DFT results

* Mg2Ge3O8 (space group C2/m, monoclinic): GGA-PBEsol electron effective mass 0.33 m_e
* AlNaRbCsH6 (space group F-43m, cubic), under biaxial strain of +1% in the (001) plane: r²SCAN density 2.993 g/cm³, mean distance to the nearest neighbour 2.093 Å, shortest distance from Al to its first shell of neighbours 1.786 Å, longest distance from Al to its first shell of neighbours 1.789 Å, strain normal to the (001) plane -0.844 %
* AlGa3PAs3 (space group Pmm2, orthorhombic), under biaxial strain of +1.5% in the (001) plane: mBEEF (remark: doubtful: the cell may not be fully relaxed) volume 22.8 Å³/atom
* PdRaCl6 (space group R-3m, rhombohedral): PET-MAD-S 1.6 (machine-learned potential) formation energy -1.48 eV/atom
* Sn2Ta2S7Se (space group P3m1, trigonal): rVV10 formation energy -0.73 eV/atom
* Mg2PbSnTe4 (space group Pmm2): r²SCAN+rVV10 formation energy -0.66 eV/atom
* AlZnPSe (space group R3m, rhombohedral): GGA-PBEsol elastic constant C13 43.08 GPa, elastic constant C33 143.8 GPa, elastic constant C44 32.72 GPa, Poisson's ratio (Hill average) 0.289, longitudinal speed of sound in a polycrystal 5.651 km/s, transverse speed of sound in a polycrystal 3.077 km/s
* Ag2SiS2Te (space group Imm2, orthorhombic): TASK hole mass (harmonic mean over directions) 0.433 m_e
* LuBaO6I (space group P312, trigonal): MACE-MPA-0 (machine-learned potential) lowest optical phonon at the zone centre (negative if imaginary) 75.71 cm⁻¹
* InNa3P2 (space group Ibam, orthorhombic): GGA-PBEsol bulk modulus 20 GPa
* AlCu4Ti (space group Cmmm, orthorhombic): EAM (force field) volume 13.9 Å³/atom
* CdAg2SiSSe3 (space group Cm, monoclinic), +2% (001) biaxial strain, out-of-plane dimension fixed: GGA-PBEsol energy relative to the unstrained cell 7.194 meV/atom, mean in-plane stress, positive in tension 2.298 GPa
* ZrMg2O4 (space group C2/m, monoclinic): GGA-PBEsol hole mass (harmonic mean over directions) 0.922 m_e, shear modulus (Hill average) 59.45 GPa, Young's modulus (Hill average) 155.8 GPa, Poisson's ratio (Hill average) 0.310, longitudinal speed of sound in a polycrystal 7.579 km/s
* AlW3Nb2 (space group R-3m, rhombohedral), lattice parameters set to Nb2V3Al values: r²SCAN calculated band gap 0.00 eV
* PtScF6 (space group P-1, triclinic): r²SCAN+SOC volume 14.0 Å³/atom
* HfMgO3 (space group Cmcm, orthorhombic): HSE (remark: without LO-TO splitting) highest zone-center phonon 705 cm-1
* HfZn6O8 (space group Fm-3m, cubic): optPBE-vdW electron effective mass 0.20 m_e
* AlB2N3 (space group I-4m2, tetragonal): GW (G0W0@HSE06) calculated band gap 5.08 eV
* Mg4OTe3 (space group R3m, rhombohedral): AM05 electron effective mass 0.21 m_e
* thortveitite-type Sc2Ge2O7: GGA-PBEsol bulk modulus 150 GPa
* LuWO4 (space group P2/c), +2.4% biaxial strain in the (010) plane: HSE density of states within about 0.4 eV of the Fermi level 0.227 states/eV per atom, energy relative to the unstrained cell 11.46 meV/atom, mean in-plane stress, positive in tension 6.353 GPa
* BaAu2O4 (space group I41/a), +1.2% uniaxial strain along [001]: r²SCAN volume 15.4 Å³/atom [lab value: unstrained BaAu2O4 (I41/a): volume = 15.14 Å³/atom (diffraction)]
* HfHgCuNaSSe3 (space group P1, triclinic): GGA-PBEsol volume 25.7 Å³/atom
* ordered GeS0.5Te1.5 (space group Cm, monoclinic): r²SCAN+D3(BJ) (remark: without LO-TO splitting) highest zone-center phonon 383 cm-1